{"compound": "GeTe", "space_group": "Cmcm", "method": "r2SCAN+rVV10", "formation enthalpy [eV/atom]": -0.01, "measured": "GeTe (R3m): formation enthalpy -33.4 kJ/mol, or -0.173 eV/atom (298 K)"}
{"compound": "Ca3Ag2Ga", "space_group": "P4/mmm", "method": "HSE06 hybrid DFT", "DOS within ~0.2 eV of E_F [states/eV per atom]": 0.568}
{"compound": "PdSn2", "space_group": "Fm-3m", "system": "-3% uniaxial strain parallel to [001]", "method": "PET-OMAD-S (machine-learned potential)", "min. optical phonon freq. at Γ (imag. as negative) [cm⁻¹]": 124.2}
{"compound": "Ga2AlP2As", "space_group": "P-3m1", "system": "at p = 6 GPa", "method": "DFT (PBEsol)", "unit cell dimension a [angstrom]": 3.534, "unit cell dimension c [angstrom]": 8.943, "density [g/cc]": 5.206, "avg. NN distance r_NN [angstrom]": 2.502, "shortest bond length from Ga to its first coordination sphere [angstrom]": 2.476, "distance from gallium to the furthest atom in its first coordination sphere [angstrom]": 2.618}
{"compound": "Ag2Ga2TeSe3", "space_group": "C2", "method": "DFT (PBEsol)", "formation enthalpy [eV/atom]": -0.36}
{"compound": "Mg6TiO8", "space_group": "Fm-3m", "system": "+1.5% uniaxial strain parallel to [001]", "method": "DFT-LDA", "computed smallest direct gap [eV]": 3.715}
{"compound": "SiS2", "space_group": "P3221", "method": "HISS", "computed band gap [eV]": 4.07}
{"compound": "LaInSe3", "space_group": "P21/m", "method": "r2SCAN meta-GGA", "remark": "without LO-TO splitting", "top zone-centre optical mode [cm⁻¹]": 205}
{"compound": "Ag2Ga2S3Te", "space_group": "C2", "system": "+1.5% isotropic strain within the (001) plane", "method": "r2SCAN meta-GGA", "min. optical phonon freq. at Γ (imag. as negative) [cm⁻¹]": 29.40}
{"compound": "β-PbO2", "method": "vdW-DF3-opt2", "remark": "without LO-TO splitting", "top zone-centre optical mode [cm⁻¹]": 603, "measured": "highest zone-centre phonon 653 cm⁻¹ (Raman)"}
{"compound": "Sc6WO12", "space_group": "R-3", "system": "+3.6% [1-100]/[0001] shear strain", "method": "DFT (PBEsol)", "min. optical phonon freq. at Γ (imag. as negative) [cm⁻¹]": 126.3}
{"compound": "HfZr2SiC4", "space_group": "P3m1", "system": "+1.5% isotropic strain within the (11-20) plane", "method": "GLLB-SC", "computed band gap [eV]": 1.46}
{"compound": "ordered Pt3Te1.5Se0.5", "space_group": "R3", "method": "MS1", "average volume per atom [Å³/atom]": 20.1}
{"compound": "Er3InO", "space_group": "Pm-3m", "system": "using the Sc3InO cell parameters", "method": "mBEEF", "net magnetic moment μ [μB/atom]": 1.54}
{"compound": "ordered Hf0.5Ti0.5S2", "space_group": "Imma", "method": "HSE06 hybrid DFT", "remark": "doubtful: it includes the strain energy of another functional's geometry", "energy of mixing ΔE_mix (reference states: TiS2 and HfS2, both in space group Fd-3m) [meV atom⁻¹]": 11.02}
{"compound": "Ti4GaGe", "space_group": "P4/mmm", "method": "HISS+SOC", "computed band gap [eV]": 0.00}